Computed values

Measurements on unstrained Fe0.5Ni0.5 (alloy, Fm-3m) find a saturation moment per atom of 1.69 μB (experimental value quoted from Swartzendruber et al.). DFT (PBEsol) predicts that L10 FeNi (P4/mmm) (+2% biaxial strain in the (001) plane) has a total magnetic moment per atom of 1.63 μB per atom.
GW (G0W0 from PBE) gives Al3PAs2 (Imm2) (+1% uniaxial strain along [100]) a computed E$_g$ (direct) of 2.341 eV.
DFT-LDA predicts that rhombohedral In$_2$SeS (R3m, rhombohedral) has a bulk modulus K of 38 GPa.
DFT (PBE) gives tetragonal WPt$_3$ (I4/mmm, tetragonal) ((001)-plane biaxial strain: -2.25%) an atomic volume of 15.2 A^3/atom.